PBE+U predicts that La2CoRuO6 (P21/c) has a lattice parameter a of 5.590 Å, a cell length b of 5.750 Å, a unit-cell parameter c of 9.654 Å and a conventional unit-cell parameter β of 125.2 °. Measurements on it find a = 5.572, b = 5.629 Å (neutron powder diffraction, on the paper's own axes).

PBEsol gives Co2Ni2Cu (R-3m) (+1.5% biaxial strain in the (0001) plane) a lattice parameter a of 2.489 Å, a unit-cell parameter c of 30.17 Å, a density of 9.191 g/cm³, a mean nearest-neighbour distance of 2.439 Å, a shortest Ni–neighbor distance in the first coordination shell of 2.426 Å and a longest Ni bond length in the first coordination shell of 2.489 Å.

LDA predicts that Mg3FeTe4 (P-4m2, no. 115) has a DOS within ~0.4 eV of EF of 0.414 states/eV per atom and a maximum local spin moment of 2.690 μB.

PBE predicts that bcc Sb has an atomic volume of 28.0 Å³ per atom. Experimentally, Sb (R-3m) has a volume of 29.96 Å³/atom (4 K, diffraction).

PBE+D3(BJ) predicts that 1T-HfS2 ((0001)-plane biaxial strain: -3.6%) has a min. optical phonon freq. at Γ (imag. as negative) of 153.6 cm-1, an average electronic part of the relative permittivity of 10.73 and an isotropically averaged refractive index n(λ → ∞) of 3.276. In experiments on unstrained HfS2 (CdI2 type, P-3m1), the electronic permittivity is 5.3 (in the basal plane, 298 K, infrared reflectance). In experiments on unstrained HfS2 (P-3m1), the refractive index is 2.49.

PBEsol gives ScZn2Te3H (P-6m2, no. 187) an atomic volume of 19.9 Å³ per atom.

MACE-MPA-0 (machine-learned potential) predicts that CsKNb2O6 (P4/mmm) has a min. optical phonon freq. at Γ (imag. as negative) of -295.4 cm-1.

MACE-MPA-0 (machine-learned potential) gives RuNiGeSi (Pm, no. 6) (remark: without LO-TO splitting) a highest-frequency Γ mode without LO–TO splitting of 351 cm-1.

HSE06 predicts that ordered Ti0.5Hf0.5O2 (F-43m, no. 216) has a calculated bandgap of 5.59 eV. Measurements on Ti0.5Hf0.5O2 (orthorhombic, Pbcn) find an optical gap of 3.42 eV (film, annealed, indirect allowed transition, XPS Hf:Ti 0.38:0.62, optical absorption).

PET-OMat-S (machine-learned potential) gives HgZnSTe (P3m1) an atomic volume of 28.2 Å³ per atom.

PBEsol predicts that Mg3Pd3As4 (R3m, no. 160) (lattice parameters set to Mg3Ni3As4 values) (remark: doubtful) has a DOS within ~0.2 eV of EF of 0.448 states/eV per atom.

PET-OMat-S (machine-learned potential) predicts that Mg4OsN4 (P-43m, no. 215) has a longitudinal acoustic velocity (polycrystalline average) of 6.580 km/s, an aggregate shear-wave velocity VS of 3.637 km/s and a Debye temperature ΘD from the average sound velocity of 516.6 K.

rev-vdW-DF2 gives BiMnSe3 (C2/m, no. 12) an atomic volume of 24.7 Å³ per atom.

PET-MAD-S 1.6 (machine-learned potential) gives NaBiTi2O6 (R3, no. 146) (ε_[0001] = -0.8%, uniaxial) an energy difference ΔE with respect to the unstrained lattice of 0.375 meV atom⁻¹ and a uniaxial stress (tension positive) of -1.284 GPa.

PBE gives AuGa2 (I4/mcm, no. 140) a lattice parameter a of 6.354 Å, a unit-cell parameter c of 5.558 Å, a density of 9.956 g/cm³ and a mean nearest-neighbour distance of 2.656 Å.

PBE+D3(BJ) predicts that Bi3Te2Se (P3m1, no. 156) ((0001)-plane biaxial strain: -2.4%) has a lattice parameter a of 4.259 Å, a unit-cell parameter c of 23.95 Å, a density of 8.483 g/cm³, a mean nearest-neighbour distance of 3.018 Å, a shortest Te–neighbor distance in the first coordination shell of 3.039 Å and a longest Te bond length in the first coordination shell of 3.473 Å.

SevenNet-0 (machine-learned potential) gives Ru2Co3Ag5 (P-6m2) a ΔHf of 0.17 eV/atom.

MACE-MPA-0 (machine-learned potential) predicts that Cu2InAlO4 (R-3m, no. 166) (uniaxial [0001] strain of +3%, laterally clamped) has an energy difference ΔE with respect to the unstrained lattice of 12.09 meV atom⁻¹ and a uniaxial stress (tension positive) of 10.16 GPa.

PBE gives LiBiO3 (R-3, no. 148) a ΔHf of -1.21 eV/atom.

r2SCAN gives Cu3Au-type PtCu3 a ΔHf of -0.16 eV/atom. Measurements on PtCu3 (Pm-3m) find a formation enthalpy of -43.19 kJ/mol (powder, direct synthesis calorimetry).

PBEsol gives PtCo7Ge7Si (Cm, no. 8) ((010)-plane biaxial strain: -1%) an atomic volume of 12.9 Å³ per atom.

MACE-MPA-0 (machine-learned potential) gives AgMnO2 (Cmcm) a B0 of 100 GPa.

RPBE predicts that a sheet of Bi2Sb2SeTe2S3 has an ionisation energy of 5.28 eV.

PET-MAD-S 1.6+D3(BJ) (machine-learned potential) gives PbSrTi2O6 (Fm-3m, no. 225) (ε_[001] = -2%, uniaxial) an atomic volume of 11.8 Å³ per atom.

SevenNet-0+D3(BJ) (machine-learned potential) gives γ-Li3AsO4 ((001)-plane biaxial strain: +1.5%) an energy difference ΔE with respect to the unstrained lattice of 1.891 meV atom⁻¹ and a half-trace of the in-plane stress tensor (compression negative) of 1.839 GPa.

SCAN predicts that CuCrHfSe4 (P2/m, no. 10) (ε_[001] = +2%, uniaxial) has a net magnetic moment μ of 0.43 μB per atom.

PBE+D3(BJ) predicts that HfZrNbTe6 (P3m1) has a ΔHf of -0.69 eV/atom.

r2SCAN+rVV10 gives ordered W0.5Mo0.5S2 (P-6m2, no. 187) (ε_[0001] = +3.6%, uniaxial) an atomic volume of 18.7 Å³ per atom.

PBE gives ordered Ge0.25Si0.75 (P-4m2, no. 115) (biaxially strained by +2% in the (100) plane, cell otherwise fixed) a min. optical phonon freq. at Γ (imag. as negative) of 129.2 cm-1.

GFN1-xTB (tight binding) predicts that CuPt-ordered Ga0.5Al0.5As (ε_[0001] = +3.6%, uniaxial) has a min. optical phonon freq. at Γ (imag. as negative) of 48.55 cm-1.

PET-MAD-S 1.6 (machine-learned potential) gives Al6P2As3Sb (Cm) (+1.6% uniaxial strain along [001]) an energy difference ΔE with respect to the unstrained lattice of 2.516 meV atom⁻¹ and a uniaxial stress (tension positive) of 2.165 GPa.

PBE+D3 gives MgCl2 (P42/mnm) (+2% biaxial strain in the (001) plane, other dimensions held) a calculated minimum vertical band gap of 3.988 eV. Experiment gives unstrained MgCl2 (R-3m) a band gap of 9.2 eV.